DFT results

Crystal, Space group, Case, Theory, Result, measured
monoclinic hafnium zirconium oxide HfZrO₄, #14, -, GGA-PBEsol, atomic volume 13 Å³ per atom, -
tetragonal yttrium titanium aluminum oxide YTiAl₂O₆, #121, -, PBEsol0, computed VBM–CBM gap 3.2 eV, -
Ti2HfMoSi4, Pmm2, -, GGA-PBE, density of states within about 0.2 eV of the Fermi energy 0.640 states/eV per atom, -
monoclinic magnesium zinc oxide MgZn₇O₈, #6, "uniaxial strain ∥ [010]: +1.6%, transverse dimensions constant", HSE06+D4, computed direct band gap 2.619 eV, -
hexagonal ZrCuPb intermetallic, #194, -, GGA-PBE, density of states within about 0.2 eV of the Fermi energy 0.388 states/eV per atom, -
rhombohedral PdCo₃GeSi₃, #146, -, PET-OMat-S (machine-learned potential), formation energy -0.4 eV atom⁻¹, -
monoclinic tantalum niobium phosphide Ta₂Nb₃P₅, #12, -, SevenNet-l3i5 (machine-learned potential), atomic volume 16 Å³ per atom, -
fcc Rh, -, -, MS2, atomic volume 14 Å³ per atom, volume 13.75 Å³/atom (diffraction)